Calculated properties

[PET-OMat-S (machine-learned potential)] Ti2PtNiSi4 (Pm), -0.5% biaxial strain in the (001) plane: volume = 14.8 Å³ per atom
[PET-OMat-S (machine-learned potential)] Pd₃Ni₄Ge₄Si (#107), under biaxial strain of -1% in the (001) plane: volume = 13.9 Å³ per atom
[DFT (r2SCAN)] Pb₃Ge₅ (#21): volume = 24.0 Å³ per atom
[MACE-MPA-0 (machine-learned potential)] Ir3Pb2Se2 (R-3m) (remark: doubtful: it relaxed to a cell whose proportions differ from the given one's by over 8%): volume = 21.0 Å³ per atom
[DFT-PBE] La3ScO6 (Amm2): volume = 15.9 Å³ per atom
[GFN1-xTB (tight binding)] delta′-dititanium nitride (#141): volume = 12.2 Å³ per atom [experimental value: volume 12.58 Å³/atom (diffraction)]
[SevenNet-l3i5+D3(BJ) (machine-learned potential)] ordered RuGe₀.₅Si₀.₅ (#4), under biaxial strain of -1% in the (001) plane: volume = 13.4 Å³ per atom
[DFT-PBEsol] ordered Mg₀.₅Cd₀.₅SnO₃ (#146), under biaxial strain of +1.5% in the (10-10) plane: volume = 12.4 Å³ per atom
[PET-OMat-S (machine-learned potential)] InGa₅N₆ (#146), under biaxial strain of +1.6% in the (11-20) plane: volume = 12.7 Å³ per atom
[BLYP] AlB2-type titanium diboride: volume = 8.8 Å³ per atom [experimental value: volume 8.59 Å³/atom (diffraction)]
[PET-OMat-S (machine-learned potential)] beta-dimolybdenum nitride, under biaxial strain of +1% in the (110) plane: volume = 12.2 Å³ per atom [experimental value: unstrained Mo2N (I41/amd): volume 11.76 Å³/atom (diffraction)]
[MACE-MPA-0 (machine-learned potential)] Rb₃CrBr₆ (#139): volume = 41.6 Å³ per atom
[MACE-MPA-0 (machine-learned potential)] Sc₄Al₃N₇ (#166), 43% unlike-species pairs, R-3m ordering: volume = 10.2 Å³ per atom
[RPBE] gallium antimonide (#221): volume = 25.4 Å³ per atom
[DFT-PBE] InAl5P6 (Cm), -3% uniaxial strain along [010]: volume = 21.3 Å³ per atom
[DFT-PBEsol] ordered Cd₀.₅Zn₀.₅Te (#156): volume = 31.0 Å³ per atom
[PET-MAD-S 1.6 (machine-learned potential)] FeSi-type ruthenium monosilicide (#198): volume = 13.1 Å³ per atom
[DFT-PBEsol] LiCu₄BiO₄ (#5): volume = 13.2 Å³ per atom
[PET-OMAD-S (machine-learned potential)] ordered K₀.₅Na₀.₅AlTe₂ (#97), +1.5% axial strain in the [001] direction: volume = 29.9 Å³ per atom
[PBE+D3] rubidium hexafluoroarsenate (#148) (remark: doubtful): volume = 16.8 Å³ per atom
[PET-OMat-S+D3(BJ) (machine-learned potential)] Sc₅Ga₂N₇ (#166), under biaxial strain of +0.5% in the (0001) plane: volume = 10.8 Å³ per atom
[DFT-PBE] HfNi6Si6 (P6/mmm): volume = 12.3 Å³ per atom
[DFT-PBE] AuAgIn6 (R-3m): volume = 26.1 Å³ per atom
[DFT-PBE] KBiS2 (R-3m): volume = 27.9 Å³ per atom [experimental value: volume 27.18 Å³/atom (293 K, diffraction)]